Crystal	Space group	Case	lab value	Theory	Remark	Result
TlCuF3	Pm-3m	-	-	TM	-	mean atomic volume 14 Å³ per atom
MoV4	R-3m	-	-	HSE06	-	DOS within ~0.2 eV of EF 1.013 states/eV per atom
Ga4V8BC3	R3m	under biaxial strain of +1.6% in the (0001) plane, other dimensions fixed	-	r²SCAN	doubtful	energy relative to the unstrained structure 7.750 meV/atom
ZnPb3SSe3	Cm	-	-	r²SCAN	doubtful	conduction-band effective mass 0.41 m_0
CuFe	P4/mmm	-	-	PBEsol	-	incompressibility 170 GPa
Ni8B3C	P422	(110) plane strained biaxially by +2.4%	-	HSE06	-	calculated electronic band gap 0.0 eV
Sr2Ba2Sb2O	I4/mmm	-	-	r²SCAN	-	mean atomic volume 33 Å³ per atom
C18H10F2N2O4	P-1	at 3 GPa	C18H10F2N2O4 (P-1) at ambient pressure: volume = 10.92 Å³/atom (293 K, diffraction)	rVV10	-	mean atomic volume 9 Å³ per atom
InMnTa2	P4/mmm	at the lattice parameters of Hf2MnIn	-	PET-OMat-S (machine-learned potential)	-	second-order elastic constant C11 101.8 GPa; second-order elastic constant C12 8.07 GPa; second-order elastic constant C13 108.5 GPa; second-order elastic constant C33 73.63 GPa; second-order elastic constant C44 34.27 GPa
CsMg2Cd2As3	Pmmm	-	-	revTPSS	doubtful: it includes the strain energy of another functional's geometry	ΔHf -0.5 eV atom⁻¹
AlIrSrO6	P-31c	-	-	SevenNet-0 (machine-learned potential)	-	lowest zone-center optical phonon frequency (negative if imaginary) 52.54 cm⁻¹
InZr4Sc	Cmmm	-	-	r²SCAN	-	lattice parameter a 4.446 angstrom; lattice parameter b 14.41 angstrom; unit-cell edge length c 4.311 angstrom; D_calc 6.308 g/cm³; mean distance to the closest neighbouring atom 3.097 angstrom